Computed values

vdW-DF3-opt2 gives spinel CdCr2S4 (Fd-3m) a theoretical band gap of 0.3 eV. Experimentally, it has an optical gap of 1.6 eV (spinel, 300 K, approximate). G0W0@r²SCAN+U with spin-orbit coupling gives chalcopyrite MnGeAs2 (r2SCAN-optimized structure) a theoretical band gap of 1.6 eV. r²SCAN+D3 gives KNb3O8 (Cmcm) a theoretical band gap of 3.1 eV. Experiment gives KNb3O8 (Cmcm) an optical gap of 3.06 eV (solid-state synthesis, photocatalyst powder). LC-ωPBE predicts that La4InSbS9 (P41212) (on the r2SCAN structure) has a theoretical band gap of 8.0 eV. When it is measured, the optical gap is 2.07 eV. PBE0 predicts that dolomite CaMgC2O6 (R-3) has a theoretical band gap of 8.0 eV. r²SCAN+rVV10 predicts that KClO4 (Pnma) has a theoretical band gap of 6.8 eV. Experimentally, it has a band gap of 6.0 eV (approximate value). G0W0@r²SCAN gives tetragonal TlSe (after r2SCAN+rVV10 structural relaxation) a theoretical band gap of 0.7 eV. Measurements on it find a band gap of 0.74 eV (298 K). r²SCANh gives cubic ZnLi2Ge (F-43m) (r2SCAN-optimized structure) a theoretical band gap of 0.6 eV. DD-RSH-CAM gives monoclinic SmNaP2S6 (P21/c) (r2SCAN-optimized structure) (remark: 4f levels left out) a theoretical band gap of 4.4 eV. evGW0 predicts that monoclinic KZn4B3O9 (P2/c) (r2SCAN-optimized structure) has a theoretical band gap of 6.4 eV. r²SCANh predicts that rhombohedral LaAlO3 (R-3c) has a theoretical band gap of 5.2 eV. When it is measured, the band gap is 5.6 eV (perovskite). rVV10 predicts that orthorhombic HgSO4 (Pmn21) has a theoretical band gap of 1.2 eV. In experiments on it, the band gap is 4.13 eV (298 K, UV-Vis-NIR transmittance). HSE06, corrected for spin-orbit coupling predicts that orthorhombic HgCs2Cl4 (Pnma) has a theoretical band gap of 4.4 eV. hybrid DFT (HSE06) predicts that trigonal ZnMn2As2 (P-3m1) has a theoretical band gap of 1.2 eV. r²SCAN+D3 gives double perovskite NbInCa2O6 a theoretical band gap of 4.1 eV. r²SCAN with spin-orbit coupling predicts that rock-salt BaSe (after r2SCAN+rVV10 structural relaxation) has a theoretical band gap of 2.2 eV. Experimentally, it has a band gap of 3.42 eV (NaCl structure, 2 K, indirect, X-Gamma).